First-principles data

LDA run on Mo1 Se1 Te1 (space group No. 186), ultrathin sheet, 2 layers thick (remark: doubtful) finished: ionization energy = 4.33 eV
PBEsol run on C3 Si1(11-20) (space group No. 160), 4.2 Å slab finished: electron affinity = 4.20 eV
PBEsol run on Ba2TiMnO6 (space group Fm-3m), neutral Ba vacancy, 30-atom cell (remark: not the ground state) finished: net spin moment of the cell = 7 μB, largest spin moment on one atom = 2.230 μB
PBE+D3(BJ) run on 1T-Nb2CS2 (space group No. 164), ultrathin sheet, 2 layers thick finished: cleavage energy = 0.60 J/m2
SevenNet-0+D3(BJ) (machine-learned potential) run on Cd2 Hg1 Mg1 Te4 (space group No. 8) finished: formation energy = -0.41 eV/atom
r2SCAN run on wurtzite AlP (space group P63mc), (11-20) surface, 9.7 Å film finished: calculated smallest direct gap = 2.248 eV; vs experimental value: bulk AlP (F-43m): smallest direct gap 3.6 eV (298 K)
SevenNet-l3i5 (machine-learned potential) run on CuPt-ordered Ga2AsSb(11-20) (space group No. 160), 8.5 Å slab finished: surface energy = 0.44 J/m2
SevenNet-0+D3(BJ) (machine-learned potential) run on mercury(II) sulfate (space group No. 31), ultrathin sheet, 1 layer thick finished: cleavage energy = 0.58 J/m2
PBE run on Al2 Co1 Pt1 (space group No. 123), Zn dopant on a Pt site, site fraction 1/8 finished: lattice constant a = 2.985 Å, lattice constant c = 5.939 Å, mean distance from the doped site to its 14 nearest neighbours = 2.794 Å, change in volume per atom = -0.135 %
HSE06 run on Ga2 S1 Te1, ultrathin sheet (remark: doubtful) finished: ionization energy = 5.26 eV
HSE03 run on Hf1 S1 Se1 (space group No. 164), ultrathin sheet, 3 layers thick (remark: doubtful) finished: ionization energy = 6.06 eV
LAK run on barium boride (space group No. 166), neutral C interstitial defect, +3% biaxial (111) strain, 28-atom supercell, Ba-rich conditions (remark: doubtful: it includes the strain energy of another functional's geometry) finished: formation energy = 3.74 eV
PET-OMat-S+D3(BJ) (machine-learned potential) run on Al1 As1 Ga4 P4 (space group No. 8) finished: elastic Debye temperature = 413.1 K
PBEsol run on α-zirconium monosilicide(100), 6.9 Å slab finished: surface energy = 2.56 J/m2
PET-MAD-S 1.6 (machine-learned potential) run on Ge1 Si3 (space group No. 63), neutral interstitial Si, 32-atom simulation cell, Si-rich chemical potentials finished: formation energy = 3.86 eV
LDA run on 2H-SiC (space group P63mc) finished: volume = 10.1 Å³/atom; vs experimental value: volume 10.34 Å³/atom (diffraction)
r2SCAN run on Cu1 Li1 S1 (space group No. 131) finished: bulk modulus = 72 GPa
PBEsol run on Ba2 O12 Pb1 Sr1 Ti4 (space group No. 139) finished: density = 6.478 g/cm³, mean distance to the nearest neighbour = 2.123 Å, lattice constant a = 5.571 Å, lattice constant c = 15.74 Å, mean distance from Sr to its 12 nearest neighbours = 2.759 Å, mean distance from Pb to its 12 nearest neighbours = 2.771 Å
PBEsol run on As3 In4 Sb1 (space group No. 160), Cd dopant on an In site (site 1 of 4), Cd doping level: 6.25% finished: lattice constant a = 4.357 Å, lattice constant c = 43.30 Å, mean distance from the doped site to its 4 nearest neighbours = 2.706 Å, change in volume per atom = -0.506 %
optB86b-vdW run on quartz-type germanium(IV) oxide(0001), 7.7 Å slab (remark: doubtful: it includes the strain energy of another functional's geometry) finished: surface energy = 0.91 J/m2
HSE06 run on GeSi2 (space group P3m1), (11-20) surface, 3.9 Å film, hydrogen-capped finished: electron affinity = 2.62 eV
r²SCAN+D3(BJ) run on Cd2 Hg1 S2 Se1(11-20) (space group No. 156), 8.4 Å slab finished: ionization energy = 5.95 eV
revPBE run on CaCu5-type YCo5 finished: net magnetic moment = 1.16 μB/atom; vs experimental value: saturation moment per atom 1.388 μB
PBE run on Hf1 W1(110) (space group No. 221), 7.0 Å slab finished: density of states within about 0.2 eV of the Fermi level = 1.338 states/eV per atom
PBEsol run on Co1 Ni1 Pd2(110) (space group No. 47), 6.4 Å slab (remark: doubtful: the cells may differ in a second way, such as a distortion that only some of them made, so their differences needn't come from the stated change) finished: surface energy = 1.93 J/m2
r2SCAN run on α-CTa2 (space group P-3m1) finished: density of states within about 0.2 eV of the Fermi level = 0.216 states/eV per atom, mean Fermi velocity = 5.005 10⁵ m/s
PBE run on Al2 As2 Ga1 In1 Sb2 (space group No. 42) finished: calculated band gap = 0.21 eV
SCAN run on disilver sulfide (space group No. 63), Sb dopant on a S site, site fraction 1/8 (remark: doubtful: it includes the strain energy of another functional's geometry) finished: substitution energy = 1.39 eV
MACE-MPA-0 (machine-learned potential) run on Ge1 Se1 Sn1 Te1 (space group No. 6), ultrathin sheet, 1 layer thick (remark: doubtful: it includes the strain energy of another functional's geometry) finished: formation energy = -0.21 eV/atom
PBEsol run on Al2 C4 Mo3 Nb3 (space group No. 164), Ti dopant on a Mo site (6-fold site), Ti doping level: 11.1% finished: density of states within about 0.4 eV of the Fermi level = 0.416 states/eV per atom
LDA run on MgI2, sheet finished: electron affinity = 2.97 eV
HSE06 run on rhombohedral tetraaluminium tricarbide(11-20) (space group No. 166), 5.0 Å slab finished: calculated band gap = 0.89 eV; vs experimental value: bulk Al4C3 (R-3m): band gap 3.0 eV (approximate value)